Calculated properties

AlIn (Amm2) by PET-OMAD-S (machine-learned potential) → volume 21.4 Å³/atom
In5GaAs4Sb2 (Pmm2) by PET-MAD-S 1.6 (machine-learned potential) → volume 29.5 Å³/atom
Ta4IrRhCo2 (Amm2) by MACE-MPA-0 (machine-learned potential) → volume 15.4 Å³/atom
BaPtO3 (Cmcm) by HSE06 → volume 13.6 Å³/atom
NdGaO3 (neodymium gallate) (Pm-3m) by MACE-MPA-0 (machine-learned potential) → volume 11.7 Å³/atom; vs expt.: NdGaO3 (Pnma): volume = 11.44 Å³/atom (diffraction)
zinc-blende CdS (F-43m), +3% uniaxial strain along [110] by PBEsol → volume 24.9 Å³/atom; vs expt.: unstrained CdS (F-43m): volume = 24.81 Å³/atom (diffraction)
C6I2N4Se2 (P21/c), pressure: 6 GPa by r²SCAN+D3(BJ) → volume 14.2 Å³/atom
CI4 (carbon tetraiodide) (I-42m) by rVV10 → volume 36.3 Å³/atom
CuBiO2 (Immm) by PBEsol → volume 16.3 Å³/atom
Cs2NaSmCl6 (Fm-3m), at 2 GPa by r2SCAN → volume 29.4 Å³/atom
Sn2Zn5S7 (R3m) by HISS → volume 22.5 Å³/atom
Sr4Pd2Au (R3m), 75% unlike-species pairs, R3m ordering by r2SCAN → volume 30.3 Å³/atom